* indium aluminum arsenide (In$_{3}$Al$_{2}$As$_{5}$) (Cm): DFT (PBE) cell volume per atom 27.0 A^3/atom
* WGe$_{2}$SiO$_{8}$ (Immm), under biaxial strain of -2.4% in the (001) plane: DFT-LDA cell volume per atom 9.1 A^3/atom
* PZT 50/50 (Pb$_{2}$ZrTiO$_{6}$) (P4mm): DFT (PBEsol) cell volume per atom 13.5 A^3/atom
* Sn$_{3}$GeSi$_{2}$N$_{8}$ (Pm): SevenNet-0 (machine-learned potential) cell volume per atom 13.9 A^3/atom
* TiW$_{2}$ intermetallic (Cmmm), under biaxial strain of +1.5% in the (001) plane: DFT (PBE) cell volume per atom 16.3 A^3/atom
* GeSi3 (P3m1): LAK cell volume per atom 21.2 A^3/atom
* La$_{2}$CH$_{2}$ (I$\bar{4}$m2): PET-OMat-S (machine-learned potential) cell volume per atom 26.2 A^3/atom
* Cr$_{3}$CBi (Cmcm): DFT (PBE) cell volume per atom 14.4 A^3/atom
* hafnium zirconium selenide (HfZrSe$_{4}$) (I$\bar{4}$m2): MACE-MPA-0 (machine-learned potential) cell volume per atom 27.5 A^3/atom
* WTeMo$_{2}$O$_{12}$ (Cm), under biaxial strain of -1.5% in the (001) plane: DFT (PBEsol) cell volume per atom 13.5 A^3/atom
* calcium lead zirconium oxide (CaPbZr$_{2}$O$_{6}$) (Amm2), at 4 gigapascals: MACE-MPA-0 (machine-learned potential) cell volume per atom 14.0 A^3/atom
* gallium indium phosphide (Ga$_{2}$InP$_{3}$) (P3m1): DFT (PBEsol) cell volume per atom 21.8 A^3/atom
* TaRu (P4/mmm): DFT (PBEsol) cell volume per atom 15.5 A^3/atom [experiment: volume 15.96 Å³/atom (diffraction)]
* hafnium zirconium selenide (Hf$_{3}$ZrSe$_{8}$) (C2/m), P$\bar{3}$m1-ordered: PBE+D3(BJ) cell volume per atom 24.3 A^3/atom
* simple cubic tin: SCAN cell volume per atom 28.4 A^3/atom [experiment: Sn (I41/amd): volume 27.06 Å³/atom (298 K, diffraction)]
* Ir2P (Fm-3m): DFT-LDA cell volume per atom 13.9 A^3/atom [experiment: volume 14.19 Å³/atom (diffraction)]